First-principles data

Task: estimate the HSE06@PBE result for Li2GeTeO6 (R3, #146) (-1.5% biaxial strain in the (11-20) plane, other dimensions held).
Answer: computed Eg 3.41 eV
In the lab, unstrained Li2GeTeO6 (R3) shows a band gap of 4.65 eV (powder, diffuse reflectance).

Task: estimate the GFN1-xTB (tight binding) result for w-boron nitride (P63mc, #186) (remark: without LO-TO splitting).
Answer: maximum zone-center phonon frequency (no LO-TO splitting) 1034 cm-1
In the lab, BN (hexagonal, AA' stacking, P63/mmc) shows a highest zone-centre phonon of 1367 cm⁻¹ (infrared spectroscopy).

Task: estimate the GFN1-xTB (tight binding) result for Ge2Si3 (C2/m, #12) (-1% biaxial strain in the (001) plane).
Answer: V/N 22.6 Å³/atom

Task: estimate the DFT (PBE) result for WC2 (P6222, #180).
Answer: V/N 9.0 Å³/atom

Q: What does r2SCAN meta-GGA give for CdMnSi2O6 (C2/c, #15)?
A: The maximum site-projected spin moment is 4.530 μB.

Q: What does DFT (PBE) give for FeRh2Pd (P4mm, #99) (on the lattice of FeCo2Pd)?
A: The electronic DOS in a window of about ±0.2 eV centered on the Fermi energy is 1.226 states/eV per atom, the average vF is 3.195 10⁵ m/s, the spin polarization near the Fermi level is -4.33 %, the maximum site-projected spin moment is 2.565 μB, the isotropically averaged Drude plasma energy is 6.232 eV and the free-carrier plasma energy in the ab plane is 6.786 eV.

Q: What does DFT (PBE) give for W3Ti2 (I4/mmm, #139)?
A: The electronic DOS in a window of about ±0.2 eV centered on the Fermi energy is 1.173 states/eV per atom.

Task: estimate the non-SCC DFTB (tight binding) result for 4H-silicon carbide (P63mc, #186) (-1.2% biaxial strain in the (0001) plane).
Answer: strain energy 5.446 meV/atom and mean in-plane stress σ∥ (positive = tensile) -7.176 GPa

Task: estimate the r2SCAN meta-GGA result for ThAl (Cmcm, #63) (+2.4% uniaxial strain along [100]) (remark: without LO-TO splitting).
Answer: maximum zone-center phonon frequency (no LO-TO splitting) 342 cm-1

Q: What does DFT (PBEsol) give for α-zirconium (+2% uniaxial strain along [11-20])?
A: The electronic DOS in a window of about ±0.2 eV centered on the Fermi energy is 1.044 states/eV per atom, the average vF is 3.282 10⁵ m/s, the strain energy is 2.148 meV/atom and the tension-positive uniaxial stress is 1.593 GPa.

Q: What does DFT (PBEsol) give for Ca2FeNbO6 (P4/mmm, #123)?
A: The V/N is 11.6 Å³/atom.

Task: estimate the GFN1-xTB (tight binding) result for Ga2AlAs3 (Imm2, #44) (-0.8% uniaxial strain along [010]).
Answer: V/N 23.1 Å³/atom

Q: What does DFT (PBE) give for Ni2HgSi (P4/mmm, #123) (at 12 GPa)?
A: The unit-cell edge length a is 2.798 angstrom, the unit-cell edge length c is 6.449 angstrom, the volumetric mass density is 11.38 g/cm^3, the ⟨dNN⟩ is 2.456 angstrom, the shortest Ni nearest-neighbour distance is 2.345 angstrom and the largest Ni–ligand distance in the first coordination shell is 2.798 angstrom.

Q: What does DFT (PBEsol) give for MgZn5O6 (P3m1, #156) (-1.5% uniaxial strain along [1-100])?
A: The directional harmonic mean hole mass ⟨1/mh*⟩⁻¹ is 0.580 m0, the strain energy is 1.043 meV/atom and the tension-positive uniaxial stress is -1.766 GPa.

Task: estimate the MACE-MPA-0 (machine-learned potential) result for 9R-barium germanate.
Answer: formation energy per atom -2.31 eV per atom

Task: estimate the HSE06 hybrid DFT result for CrNbS4 (Cmmm, #65) (spins alternating (110) planes).
Answer: maximum site-projected spin moment 2.851 μB